First-principles data

NbPd2Pt [P4/mmm, #123]
functional: revTPSS
density of states within about 0.2 eV of the Fermi level: 1.471 states/eV per atom
mean Fermi velocity: 2.326 10⁵ m/s

As2BaNiZn [I-4m2, #119]
functional: HISS+SOC
computed band gap: 0.00 eV

B2NP [P-4m2, #115], pressure: 4 GPa
functional: GFN1-xTB (tight binding)
lowest optical phonon at the zone centre (negative if imaginary): 387.5 cm⁻¹

LuAlO3 (LuAP) [P21/m, #11]
functional: HSE
volume: 13.0 Å³/atom

BaS2Sc2Se2 [Cccm, #66]
functional: GGA-PBEsol
hole mass (harmonic mean over directions): 1.269 m_e

BaMgO6Se2 [R-3, #148]
functional: r2SCAN+D3(BJ)
computed smallest direct gap: 4.861 eV

Cd3Mg [I4/mmm, #139]
functional: HSE
density of states within about 0.2 eV of the Fermi level: 0.303 states/eV per atom

CdMg2SeTe2 [I-4m2, #119]
functional: PET-OMAD-S (machine-learned potential)
volume: 31.1 Å³/atom

BaGeZn [P63/mmc, #194], (0001) plane strained biaxially by +1.6%
functional: MACE-MPA-0 (machine-learned potential)
volume: 29.0 Å³/atom
measured: unstrained BaGeZn (P63/mmc): volume = 27.68 Å³/atom (diffraction)

LaPdSi [P-6m2]
functional: vdW-DF-cx
remark: doubtful: it relaxed to a cell whose proportions differ from the given one's by over 8%
bulk modulus: 87 GPa

Ag2AuMg3Pd6 [C2/m, #12], (001) plane strained biaxially by +0.8%
functional: r²SCAN
longest distance from Ag to its first shell of neighbours: 2.949 Å
strain normal to the (001) plane: -0.597 %

Cu2GeHgS2Te2 [Fmm2, #42], (010) plane strained biaxially by -1.6%
functional: HSE
remark: doubtful
computed band gap: 0.63 eV